HSE06+BSE predicts that LiO [#136] (at 5 GPa) has a binding energy Eb of the lowest-energy direct exciton of 3.842 eV and an energy of the first bright exciton of 5.034 eV.
r2SCAN+SOC gives HfV5W2 [I4/mmm] a near-Fermi-level density of states (DOS, window half-width ≈ 0.2 eV) of 1.457 states/eV per atom.
HISS predicts that TaNbRu [I4mm] has a cell volume per atom of 16 Å3/atom.
PBEsol gives NaScSeTe [#24] a theoretical Eg (direct) of 2.087 eV.
RPA@r2SCAN predicts that Ta3Ru [Fm-3m] has an enthalpy of formation of -0.2 eV atom⁻¹.
DSH predicts that ZrHf2SSe5 [#156] (at 1.5 GPa) has a theoretical E_gap of 1.0 eV.
LDA gives gamma′-Ni3Al (remark: without LO-TO splitting) a maximum zone-center phonon frequency (no LO-TO splitting) of 354 cm^-1.
PBEsol predicts that SrCdSbH [#156] has an elastic modulus C13 of 23.26 GPa, an elastic modulus C33 of 47.21 GPa, an elastic modulus C44 of 28.30 GPa, a νH of 0.253, a vL (polycrystal) of 3.598 km s⁻¹ and a polycrystalline transverse sound velocity of 2.068 km s⁻¹.
MACE-MPA-0 (machine-learned potential) predicts that MnZn3Se4 [#215] has a cell volume per atom of 25 Å3/atom.
PBEsol predicts that Zr2N2S [P-3m1] has a bulk modulus of 170 GPa.
PBEsol+DMFT predicts that L12 Ni3Co [Pm-3m] (+2.4% biaxial strain in the (001) plane, other dimensions held) has a largest paramagnetic-state d-shell local moment at long times of 1.530 Bohr magnetons and a largest equal-time local magnetic moment of any d shell of 1.843 Bohr magnetons.
r2SCAN+rVV10 gives Sb2Te2O7 [#12] (remark: doubtful) an effective mass of electrons of 1.22 m_e.
HSE06 gives MnSe [#36] a highest spin moment of any atom of 4.529 Bohr magnetons.
PBEsol gives Nb2MoRu9 [#164] a vL (polycrystal) of 6.609 km s⁻¹, a polycrystalline transverse sound velocity of 3.626 km s⁻¹ and a Debye temperature (elastic) of 497.9 K.
LDA predicts that Hf2AuB2 [Cmmm] has a near-Fermi-level density of states (DOS, window half-width ≈ 0.2 eV) of 0.412 states/eV per atom.
r2SCAN gives ordered SnS0.4Se0.6 [#139] a mass density of 5.685 g cm⁻³, an average nearest-neighbour interatomic distance of 2.912 Å, a unit cell dimension a of 4.198 Å, a unit cell dimension c of 29.65 Å and a mean Sn-site bond distance (CN = 6) of 2.968 Å.
HSE06 predicts that V6PtAl [#200] has a theoretical E_gap of 0.0 eV.
HSE06 gives ordered Cd0.8Mg0.2Se0.2Te0.8 [#119] a theoretical E_gap of 1.7 eV.
SCAN+rVV10 predicts that InGaAl2AsPSb2 [P1] (remark: doubtful) has an effective mass of electrons of 0.15 m_e.
r2SCAN gives NbRuC [#156] an enthalpy of formation of -0.1 eV atom⁻¹.
AM05 gives CuNiSb [P4/nmm] a near-Fermi-level density of states (DOS, window half-width ≈ 0.2 eV) of 0.587 states/eV per atom.
rVV10 predicts that InGeS3 [C2/m] (-3% biaxial strain in the (001) plane) (remark: doubtful: this method may have relaxed the cell to another structure than the given one) has a strain energy per atom of 6.213 meV atom⁻¹ and an average of the two in-plane principal stresses (tension taken as positive) of -0.928 GPa.
Experimentally, LaCo2P2 (I4/mmm) has an ordered moment of 0.44 μB (tetragonal ThCr2Si2-type, for Co, neutron powder diffraction). r2SCAN predicts that ThCr2Si2-type LaCo2P2 [#139] has a near-Fermi-level density of states (DOS, window half-width ≈ 0.2 eV) of 0.597 states/eV per atom, a near-EF spin polarization of 20.26 % and a highest spin moment of any atom of 0.683 Bohr magnetons.
MS-PBEl gives Ti2In [Cmcm] a theoretical E_gap of 0.0 eV.
MACE-MPA-0 (machine-learned potential) gives NiZnAs [#216] (remark: without LO-TO splitting) a maximum zone-center phonon frequency (no LO-TO splitting) of 178 cm^-1.
PBEsol predicts that CrGa2Te4 [#164] has a theoretical E_gap of 0.0 eV.
r2SCAN gives TiRu7 [#225] a cell volume per atom of 14 Å3/atom.
PBEsol gives Ni2CuGa [#139] (remark: without LO-TO splitting) a maximum zone-center phonon frequency (no LO-TO splitting) of 277 cm^-1.
HSE06 predicts that Ni7Al [#139] (+1.5% biaxial strain in the (100) plane) (remark: doubtful) has a cell volume per atom of 11 Å3/atom.
vdW-DF3-opt1 gives SiNH6F [#160] a cell volume per atom of 10 Å3/atom.
PET-MAD-S 1.6+D3(BJ) (machine-learned potential) gives ordered Mg0.4Cd0.6S0.6Se0.4 [#160] (-1.5% biaxial strain in the (0001) plane) a lowest zone-centre optic mode frequency (negative when imaginary) of 25.09 cm^-1.
HSE06 predicts that TiPtAg [#107] has a lowest zone-centre optic mode frequency (negative when imaginary) of 129.2 cm^-1.